Simulation summary

[GGA-PBEsol] Cu3MgZn2, (10-10) film, thickness ≈ 11 Å: lattice constant a = 4.143 Å, b = 10.85 Å, mean distance to the closest neighbouring atom = 2.475 Å, thickness t measured between outermost atomic centres = 9.432 Å
[GGA-PBEsol] Zr2FePt9 (P4/mmm), W substituting for Zr, 1 in 4 (remark: not the ground state): lattice constant a = 3.949 Å, c lattice constant = 11.78 Å, average distance from the impurity site to the 12 nearest atoms = 2.770 Å, change in average atomic volume = -0.902 %
[r2SCAN meta-GGA] La3NOS2 (C2/m): lattice constant a = 15.88 Å, b = 4.091 Å, c lattice constant = 10.06 Å
[r2SCAN meta-GGA] Pb4S3Se (Cmmm), P_S center (site 3 of 3), on 1 of 12 sublattice sites: lattice constant a = 8.473 Å, b = 24.12 Å, c lattice constant = 4.247 Å, average distance from the impurity site to the 6 nearest atoms = 2.929 Å, change in average atomic volume = -0.813 %
[GGA-PBEsol] Al5Mn2V (I4/mmm): lattice constant a = 3.814 Å, c lattice constant = 14.96 Å, ρ_calc = 4.513 g/cm³, mean distance to the closest neighbouring atom = 2.570 Å, shortest interatomic contact = 2.528 Å
[r2SCAN meta-GGA] GaSiSr (P-6m2): lattice constant a = 4.176 Å, c lattice constant = 4.745 Å, ρ_calc = 4.297 g/cm³, mean distance to the closest neighbouring atom = 2.735 Å, shortest interatomic contact = 2.411 Å
[r2SCAN meta-GGA] AgBaZn2 (R-3m): lattice constant a = 4.529 Å, c lattice constant = 17.33 Å, ρ_calc = 6.083 g/cm³, mean distance to the closest neighbouring atom = 2.821 Å, shortest interatomic contact = 2.652 Å
[r2SCAN meta-GGA] BaCaO2 (Pnma), Y_Ba center, on 1 of 8 sublattice sites: lattice constant a = 6.186 Å, b = 3.713 Å, c lattice constant = 12.09 Å, average distance from the impurity site to the 7 nearest atoms = 2.597 Å, change in average atomic volume = -1.466 %
[r2SCAN+rVV10] MoPdSe6Zr (Cm): lattice constant a = 12.38 Å, b = 3.415 Å, c lattice constant = 10.41 Å
[r2SCAN meta-GGA] fluorite-type In2Pt, Re_In center, on 1 of 16 sublattice sites: lattice constant a = 6.372 Å, average distance from the impurity site to the 4 nearest atoms = 2.595 Å, change in average atomic volume = -1.464 %
[r2SCAN meta-GGA] AgLaOSe (P4/nmm): lattice constant a = 4.129 Å, c lattice constant = 9.417 Å [observed: a = 4.125, c = 9.3 Å]
[r2SCAN meta-GGA] AlCu2IrSc4 (R-3m), Ta_Sc center (next to 3 Al, 4 Cu, 1 Ir and 6 Sc), on 1 of 16 sublattice sites: lattice constant a = 4.606 Å, c lattice constant = 22.73 Å, average distance from the impurity site to the 14 nearest atoms = 2.980 Å, change in average atomic volume = -0.820 %
[r2SCAN meta-GGA] Cd2HgMgSe4 (Pmm2): lattice constant a = 4.321 Å, b = 8.608 Å, c lattice constant = 6.101 Å
[HSE06 hybrid DFT] CrLa2O6 (C2/c): lattice constant a = 14.48 Å, b = 4.390 Å, c lattice constant = 8.445 Å [observed: a = 14.319, b = 4.401, c = 8.482 Å (powder XRD, on the paper's own axes)]
[r2SCAN meta-GGA] Cu9MgSn2 (R-3m), Zn_Cu center (site 1 of 3), doped with 3.7% zinc: lattice constant a = 4.968 Å, c lattice constant = 24.20 Å, average distance from the impurity site to the 6 nearest atoms = 2.489 Å, change in average atomic volume = 0.693 %
[GGA-PBEsol] HgRb2SnTe4 (I-42m), Ca_Rb center, on 1 of 8 sublattice sites: lattice constant a = 8.584 Å, c lattice constant = 7.339 Å, average distance from the impurity site to the 10 nearest atoms = 3.535 Å, change in average atomic volume = -4.246 %